| compound | space group | case | theory | remark | result | observed |
|---|---|---|---|---|---|---|
| BaBiSbO6 | P312 | - | DFT (PBEsol) | - | modulus of rigidity (Hill average) 35.28 GPa; isotropic Young's modulus in the Voigt–Reuss–Hill (VRH) scheme 92.69 GPa; single-crystal elastic constant C11 175.6 GPa; single-crystal elastic constant C12 91.31 GPa; single-crystal elastic constant C13 46.73 GPa | - |
| Ca<sub>4</sub>La<sub>4</sub>IrRu | I4/mmm, #139 | (001)-plane biaxial strain: -0.5% | PET-OMat-S (machine-learned potential) | without LO-TO splitting | highest optical phonon frequency at Γ 214 cm^-1 | - |
| RuCu<sub>3</sub>Al<sub>4</sub> | P4/mmm, #123 | - | hybrid DFT (HSE06) | - | K<sub>0</sub> 133 GPa | - |
| ScAlN<sub>2</sub> | Pmmn, #59 | - | PBEsol on HSE06 bands + SOC | - | spherically averaged electron mobility μ<sub>n</sub> (300 K) 199.2 cm²/(V s); orientation-averaged mobility of holes at room temperature 152.5 cm²/(V s) | - |
| Cd3S2Se | C2/c | - | AM05 | - | computed band gap E<sub>g</sub> 0.00 eV | - |
| Ti<sub>2</sub>SnS<sub>5</sub>Se | P3m1, #156 | - | rVV10 | - | enthalpy of formation -1.04 eV/atom | - |
| SrAlInSnO<sub>6</sub> | R3, #146 | (11-20)-plane biaxial strain: -2% | DFT (PBEsol) | - | static dielectric constant 9.4 | - |
| Mg<sub>2</sub>LiAg | Fm-3m, #225 | with the lattice vectors of Mg<sub>2</sub>PtAg | DFT (r2SCAN) | - | electrical resistivity at 300 K 3.9 μΩ·cm | - |
| SrAl<sub>2</sub> | P6/mmm, #191 | - | DFT (LDA) | without LO-TO splitting | highest optical phonon frequency at Γ 343 cm^-1 | - |
| AgAuBr2Cl2 | P-1 | - | r2SCAN+D3(BJ) | - | V/N 26.0 Å^3/atom | - |
| In2SeCl4 | I4/mmm | - | r2SCAN+SOC | - | enthalpy of formation -0.66 eV/atom | - |
| NbMoW | Imma, #74 | - | DFT (PBEsol) | doubtful | electrical resistivity at 300 K 108.8 μΩ·cm | - |
| MgPt<sub>2</sub>In | P4/mmm, #123 | - | hybrid DFT (HSE06) | without LO-TO splitting | highest optical phonon frequency at Γ 282 cm^-1 | - |
| chalcopyrite silver gallium telluride | - | - | BLYP+D4 | - | V/N 30.5 Å^3/atom | volume 29.51 Å³/atom (diffraction) |
| rock salt calcia | - | - | DFT (LDA) | - | V/N 13.1 Å^3/atom | volume 13.94 Å³/atom (298 K, diffraction) |
| CsRbKBi | F-43m, #216 | - | DFT (PBEsol) | doubtful | direction-averaged hole mass m<sub>h</sub> (harmonic mean) 0.656 mₑ | - |
| H2CdO2 | Cm | +3% biaxial strain in the (001) plane, other dimensions held | revPBE0 | - | computed minimum direct band gap 4.354 eV | - |
| ScCu<sub>3</sub>Al<sub>2</sub>O<sub>6</sub> | P-3m1, #164 | - | DFT (r2SCAN) | - | crystallographic density D<sub>x</sub> 4.928 g cm⁻³; average nearest-neighbor distance 1.879 Å; length of lattice vector a 2.965 Å; unit cell dimension c 17.06 Å; avg. NN distance at the Al site (6 neighbors) 1.949 Å | - |
| MgLaY | I4mm | +1.12% shear strain between [110] and [001] | DFT (r2SCAN) | - | average nearest-neighbor distance 3.367 Å; minimum distance from Mg to its nearest neighbors 3.248 Å; maximum distance from Mg to its first-shell neighbors 4.002 Å | - |
| Cs3Na3H4F2 | Amm2 | - | r2SCAN+D3(BJ)-ATM | - | V/N 22.6 Å^3/atom | - |
| RbY<sub>2</sub>AgS<sub>4</sub> | P-6m2, #187 | - | BEEF-vdW | - | enthalpy of formation -1.67 eV/atom | - |
| CaRuSn | P4/nmm | - | DFT (PBEsol) | - | single-crystal elastic constant C33 87.88 GPa; single-crystal elastic constant C44 18.25 GPa; direction-averaged Drude plasma frequency 2.093 eV; in-plane Drude plasma frequency 2.419 eV; intraband plasma frequency ω<sub>p</sub> (E ∥ c) 1.198 eV; bulk resistivity × MFP, directional mean 39.25 10⁻¹⁶ Ω m² | - |
| LiYCl<sub>4</sub> | C2/m, #12 | +1% [010] uniaxial strain | r2SCAN+D3(BJ)-ATM | - | V/N 25.2 Å^3/atom | - |
| ZnAl<sub>2</sub>SnO<sub>6</sub> | P-3m1, #164 | (0001)-plane biaxial strain: +1.6% | rev-vdW-DF2 | - | wavenumber of the lowest-lying optical phonon at the Brillouin zone centre (negative if imaginary) 59.42 cm^-1 | - |